When MgC6 (space group P6/mmm) is calculated with LDA, the density of states within about 0.2 eV of the Fermi level is 0.089 states/eV per atom.
We ran PBEsol on Al4Ce (space group I4/mmm) (remark: doubtful) and found that its density of states within about 0.2 eV of the Fermi level is 1.464 states/eV per atom and its spin polarisation near the Fermi level is 46.72 %.
We ran PBEsol on Sn2Pb3Ge5 (space group I-4m2) and found that its density of states within about 0.2 eV of the Fermi level is 0.146 states/eV per atom.
We ran r2SCAN+rVV10 on ReMoSe4 (space group P-6m2) and found that its density of states within about 0.2 eV of the Fermi level is 0.374 states/eV per atom, its spin polarisation near the Fermi level is 78.48 % and its largest spin moment on one atom is 0.912 μB.
When In2CO (space group P3m1) is calculated with optB88-vdW, the density of states within about 0.2 eV of the Fermi level is 0.198 states/eV per atom and the mean Fermi velocity is 4.063 10⁵ m/s.
We ran LDA on calcium subnitride (space group R-3m) and found that its density of states within about 0.2 eV of the Fermi level is 0.301 states/eV per atom and its mean Fermi velocity is 4.529 10⁵ m/s.
When SnMg5CaGeO2 (space group Amm2) is calculated with r2SCAN, the density of states within about 0.2 eV of the Fermi level is 0.065 states/eV per atom.
We ran RPBE on Mo3WN4 (space group P-3m1) (uniaxially strained by +2% along [1-100]) and found that its density of states within about 0.2 eV of the Fermi level is 0.434 states/eV per atom.
We ran PBEsol on hcp Ru (space group P63/mmc) (at 16 GPa) and found that its density of states within about 0.2 eV of the Fermi level is 0.747 states/eV per atom.
When Sn3SiC2 (space group P3m1) (at 0.5 gigapascals) is calculated with LDA, the density of states within about 0.2 eV of the Fermi level is 0.295 states/eV per atom.
When Nb3TaC2N2 (space group Pm) is calculated with r2SCAN, the density of states within about 0.2 eV of the Fermi level is 0.505 states/eV per atom.
We ran LDA on In2NP (space group P3m1) (cell parameters taken from In2NAs) and found that its density of states within about 0.2 eV of the Fermi level is 0.146 states/eV per atom.
When Ir3CrSi4 (space group R3) is calculated with PBE, the density of states within about 0.2 eV of the Fermi level is 0.648 states/eV per atom, the spin polarisation near the Fermi level is 16.58 % and the largest spin moment on one atom is 0.397 μB.
We ran PBEsol on TiKSe2 (space group R3m) and found that its density of states within about 0.2 eV of the Fermi level is 0.493 states/eV per atom, its mean Fermi velocity is 2.122 10⁵ m/s, its spin polarisation near the Fermi level is 38.17 % and its largest spin moment on one atom is 0.706 μB.
We ran AM05 on double perovskite La2CrFeO6 (space group R-3) (remark: not the ground state) and found that its density of states within about 0.2 eV of the Fermi level is 0.659 states/eV per atom, its spin polarisation near the Fermi level is 13.10 % and its largest spin moment on one atom is 3.818 μB.
When CaCdO2 (space group P4/mmm) (on the lattice of CaCuO2) is calculated with PBE, the density of states within about 0.2 eV of the Fermi level is 0.131 states/eV per atom.
When Pb2BaSb2 (space group Cmc21) is calculated with SCAN (remark: doubtful), the density of states within about 0.2 eV of the Fermi level is 0.222 states/eV per atom.
We ran PBEsol on Al6CuIr (space group P-6m2) (at 2.5 gigapascals) and found that its density of states within about 0.2 eV of the Fermi level is 0.326 states/eV per atom.
We ran r2SCAN on TaRuRhCo (space group Pmmm) and found that its density of states within about 0.2 eV of the Fermi level is 0.795 states/eV per atom and its mean Fermi velocity is 4.117 10⁵ m/s.
When VNbTa (space group Imma) (-2.25% (001) biaxial strain) is calculated with WC (remark: doubtful: the average over energy may be far from the value at the Fermi level itself, and can even change the other way), the density of states within about 0.2 eV of the Fermi level is 0.978 states/eV per atom.
We ran PBEsol on PdCo (space group P-6m2) (cell parameters taken from CoFe) and found that its density of states within about 0.2 eV of the Fermi level is 0.764 states/eV per atom, its mean Fermi velocity is 4.176 10⁵ m/s, its spin polarisation near the Fermi level is -64.98 % and its largest spin moment on one atom is 1.696 μB. In the lab, unstrained PdCo (alloy, Fm-3m) shows an ordered moment of 2 μB (for Co, neutron diffuse scattering).
When beta′-AgZn (space group Pm-3m) (-2.25% biaxial strain in the (001) plane, other dimensions held) is calculated with PBEsol, the density of states within about 0.2 eV of the Fermi level is 0.235 states/eV per atom, the mean Fermi velocity is 14.87 10⁵ m/s and the mean in-plane stress, positive in tension is -6.118 GPa.
When Al4Cu3Pt (space group P4/mmm) (+1.5% (001) biaxial strain) is calculated with PBEsol, the density of states within about 0.2 eV of the Fermi level is 0.262 states/eV per atom and the mean in-plane stress, positive in tension is 1.812 GPa.
We ran rSCAN on Ti2NbSi2Ge (space group P2/m) ((001) biaxial strain, ε_∥ = +4.5%, ε_⊥ = 0) and found that its density of states within about 0.2 eV of the Fermi level is 0.485 states/eV per atom.
We ran PBE on Rh3Pb2Se2 (space group R-3m) (at 8 GPa) and found that its density of states within about 0.2 eV of the Fermi level is 0.466 states/eV per atom.
We ran LDA on NiC3P4 (space group I-42m) (at 4 gigapascals) (remark: doubtful) and found that its density of states within about 0.2 eV of the Fermi level is 0.032 states/eV per atom.
When CuSnO2 (space group P4mm) is calculated with PW91, the density of states within about 0.2 eV of the Fermi level is 0.419 states/eV per atom and the mean Fermi velocity is 3.476 10⁵ m/s.
When L12 Ir3Nb is calculated with PBEsol, the density of states within about 0.2 eV of the Fermi level is 0.389 states/eV per atom, the mean Fermi velocity is 6.103 10⁵ m/s, the shear modulus (Hill average) is 221.8 GPa, the Young's modulus (Hill average) is 549.1 GPa, the elastic constant C11 is 569.4 GPa and the elastic constant C12 is 238.7 GPa.
We ran r2SCAN+D4 on CrB-type YbSi and found that its density of states within about 0.2 eV of the Fermi level is 0.354 states/eV per atom and its mean Fermi velocity is 4.348 10⁵ m/s.
We ran PBE on B20 manganese silicide (space group P213) and found that its density of states within about 0.2 eV of the Fermi level is 0.618 states/eV per atom, its spin polarisation near the Fermi level is -51.83 % and its largest spin moment on one atom is 0.994 μB. When it is measured, the ordered moment is 0.4 μB (B20, for Mn, approximate, low-temperature helical phase).
When Ni3Pd3GeSi2 (space group Pm) is calculated with PBEsol, the density of states within about 0.2 eV of the Fermi level is 0.247 states/eV per atom.
When VCaSrO4 (space group I4mm) is calculated with PBEsol, the density of states within about 0.2 eV of the Fermi level is 0.312 states/eV per atom, the spin polarisation near the Fermi level is 81.80 % and the largest spin moment on one atom is 0.742 μB.